First-principles data

Compound	Symmetry	System	Functional	Remark	Result	measured
Li₂MoO₄V	C2/m	-	DFT (PBEsol)	-	E_form -2.1 eV atom⁻¹	-
brizziite (sodium antimonate)	-	(112̄0) slab, film thickness 10.7 Å	r2SCAN meta-GGA	-	electron affinity χ 4.6 eV	-
Nb2VN3	P-6m2	-	DFT (PBE)	-	a 2.901 angstrom; cell length c 8.413 angstrom	-
B11 CuTi(001) surface	-	film thickness 11.9 Å	PET-OMat-S (machine-learned potential)	-	specific surface energy 2.4 J/m²	-
Li₇Sn₂(110) surface	Cmmm	film thickness 11.9 Å	DFT (PBEsol)	-	specific surface energy 1.1 J/m²	-
villiaumite (sodium fluoride)	-	(001) slab, film thickness 11.4 Å	WC	doubtful: it includes the strain energy of another functional's geometry	specific surface energy 0.2 J/m²	-
orthorhombic lanthanum scandate	Pnma	-	DFT (PBEsol)	-	atomic volume 13 Å³/atom	volume 13.31 Å³/atom (diffraction)
CLi	Immm	-	DFT (PBE)	-	incompressibility 42 GPa	bulk modulus 39 GPa (powder, synchrotron XRD in a diamond anvil cell)
Li₂MgPb(0001) surface	P6₃/mmc	film thickness 8.6 Å	RPBE	doubtful: the k-mesh, or the interpolation on it, may be too coarse	work function 2.9 eV	-
B2 ScCd	Pm-3m	(110) surface, 7.4 Å film	PET-MAD-S 1.6 (machine-learned potential)	-	specific surface energy 1.2 J/m²	-
zinc-blende indium antimonide	F4̄3m	neutral Sb monovacancy (V_Sb), In-rich environment, 32 atoms per supercell	DFT (PBE)	-	formation energy E_f 1.9 eV	-
ordered In₀.₇₅Al₀.₂₅N	P3m1	C on the N site (C_N) (site 3 of 4), 25% C doping	PBE+D3	doubtful	total spin moment ms of the cell 0.231 Bohr magnetons; highest spin moment of any atom 0.207 Bohr magnetons	-